First-principles data

We ran PBEsol on a sheet of InGaSSe (remark: doubtful) and found that its electron affinity (EA) is 4.4 eV.

We ran r2SCAN on trigonal HfN3TiZr (P3m1) (biaxial ε_∥ = -1.6%, (0001) plane) and found that its volume per atom is 11 A^3/atom.

When an atomically thin sheet of NaSbSeTe (uniaxial strain ε_xx = +2.4%, x ∥ shortest lattice vector) is calculated with HSEsol, the calculated E_g (direct) is 0.512 eV.

We ran PBE on SnGeO4 (Cmmm) and found that its volume per atom is 11 A^3/atom.

We ran CHGNet 0.3.0 (machine-learned potential) on cubic spinel cadmium indate (biaxial ε_∥ = -2%, (110) plane) and found that its volume per atom is 14 A^3/atom. When unstrained CdIn2O4 (Fd-3m) is measured, the volume is 13.75 Å³/atom (diffraction).

We ran LDA on Co3Cu3Sn2 (R-3m) and found that its density of states N(E) averaged over approximately E_F ± 0.2 eV is 1.113 states/eV per atom, its spin polarisation in the vicinity of the Fermi level is -60.89 % and its maximum local spin moment is 1.367 μB.

When orthorhombic B2Mo3P2W3 (Amm2) (biaxial ε_∥ = +2%, (001) plane) is calculated with PBE, the density of states N(E) averaged over approximately E_F ± 0.2 eV is 0.551 states/eV per atom, the strain-induced change in total energy is 13.11 meV atom⁻¹ and the mean in-plane stress σ_∥ (positive = tensile) is 7.910 GPa.

We ran PBE on trigonal CdMg2O4Zn (P3m1) (biaxial ε_∥ = +2.4%, (11-20) plane) and found that its volume per atom is 14 A^3/atom.